Computed values

Compound, Symmetry, Case, measured, Functional, Remark, Result
K2SeS, P63mc, "+4.5% biaxial strain in the (0001) plane, other dimensions held", -, HSE, -, computed Eg 2.18 eV
SnSi3, P3m1, -, -, SCAN, -, average volume per atom 23.3 A^3/atom
Pb₂Zn₃S₃Se₂, R3m, -, -, HISS+SOC, -, average volume per atom 26.1 A^3/atom
W2NbC2Si, Cm, -, -, rev-vdW-DF2, doubtful: the cell isn't fully relaxed, average volume per atom 12.5 A^3/atom
TiHfMoC₃, Imm2, -, -, GGA-PBEsol, -, enthalpy of formation -0.65 eV per atom
TaMoS3Te, P3m1, -, -, DFT-LDA, -, electronic DOS in a window of about ±0.2 eV centered on the Fermi energy 0.436 states/eV per atom
Sr₆ZrO₈, Fm3̄m, -, -, r²SCAN, -, enthalpy of formation -3.17 eV per atom
CsO₂Cl, Cmcm, -, -, GGA-PBEsol, -, mean high-frequency relative permittivity 2.659; isotropically averaged refractive index n(λ → ∞) 1.631; lowest ω_opt(Γ) (< 0 if imaginary) 19.65 cm⁻¹
ordered In₀.₂Ga₀.₈N, I4̄, -, "In0.2Ga0.8N (alloy, P63mc): band gap 2.58 eV (film, 51 nm, band-edge photoluminescence peak)", r²SCAN, -, computed lowest direct band-gap energy E_dir 1.550 eV
NaRbKSb, F-43m, -, -, GGA-PBEsol, -, average volume per atom 37.2 A^3/atom
Ag₂CdSe₄, I4₁/a, at p = 8 GPa, -, HSEsol, -, computed lowest direct band-gap energy E_dir 1.203 eV
CoNi₂Zn₃, P4/mmm, -, -, GGA-PBEsol, -, stiffness matrix element C33 223.7 GPa; stiffness matrix element C44 128.8 GPa; ν_VRH 0.358
WC-type ruthenium monoboride, -, -, -, GGA-PBEsol, -, electronic DOS in a window of about ±0.2 eV centered on the Fermi energy 0.269 states/eV per atom; ⟨vF⟩ 6.717 10⁵ m/s
YSc₂Rh₃Ni₆, C2/m, -, -, r²SCAN, -, mass density 8.395 g/cm^3; avg. NN distance rNN 2.619 angstrom; cell length a 9.419 angstrom; b-axis lattice constant 5.349 angstrom; unit cell dimension c 6.596 angstrom; angle β between the conventional lattice vectors a and c 91.36 °
W₂GeP, P4mm, -, -, r²SCAN+rVV10, -, electronic DOS in a window of about ±0.2 eV centered on the Fermi energy 0.303 states/eV per atom; ⟨vF⟩ 5.626 10⁵ m/s
TaSnS3Te, P3m1, -, -, r²SCAN+D3(BJ), without LO-TO splitting, highest optical phonon frequency at Γ 390 cm⁻¹